Formula & Space group & Case & Method & Remark & Result & experiment \\
\hline
lithium tetrafluoroaluminate & Cmmm & - & MS2 & - & hole effective mass mh* harmonically averaged over directions 3.295 m_0 & - \\
L10 FePt & P4/mmm & - & WC & - & magnetic moment 1.61 μ_B/atom & net moment 1.7 μB/atom \\
disodium sulfide & Pnma & - & DFT (LDA) & - & theoretical energy gap 2.19 eV & - \\
ordered Cd0.25Zn0.75O & Cm & (001) biaxial strain, ε = +1.5% & PBEsol+D3(BJ) & - & theoretical smallest direct gap 0.201 eV & Cd0.25Zn0.75O (alloy, P63mc): band gap 2.46 eV (film, near-band-edge luminescence) \\
ordered Mg0.75Zn0.25S0.75Se0.25 & Pmm2 & - & DFT (PBEsol) & - & theoretical smallest direct gap 2.526 eV & - \\
aluminum arsenide & - & ε_[111] = +0.75%, uniaxial & DFT (PBE) & doubtful: the result may have an error that comes from the set-up or the analysis & electron band mass 0.33 m_0 & unstrained AlAs (zincblende, F-43m): electron mass 0.35 m_e (X minimum) \\
Ba2ZrSnO6 & Fm-3m & pressurized to 6 GPa & DFT (PBE) & - & average volume per atom 14.2 Å³ per atom & - \\
Zn4SnS6 & Cc & - & DFT (PBEsol) & - & electron band mass 0.26 m_0 & - \\
MnSnCl6 & R3 & (0001) biaxial strain, ε = +2% & rev-vdW-DF2 & - & average volume per atom 26.1 Å³ per atom & - \\
RuNiCo & Imm2 & - & PET-OMat-S (machine-learned potential) & without LO-TO splitting & highest-frequency Γ mode without LO–TO splitting 266 cm⁻¹ & - \\
In5GaP2As4 & Cm & - & PET-OMAD-S+D3(BJ) (machine-learned potential) & - & B0 63 GPa & - \\
ordered Cd0.5Zn0.5O & Pmc2_1 & (010) biaxial strain, ε = +1.5% & DFT (PBEsol) & - & average volume per atom 14.0 Å³ per atom & - \\